Calculated properties

r2SCAN run on OsAl (Pm-3m) finished: formation energy = -0.44 eV per atom [expt.: formation enthalpy = -77 kJ/mol (powder, direct synthesis calorimetry)]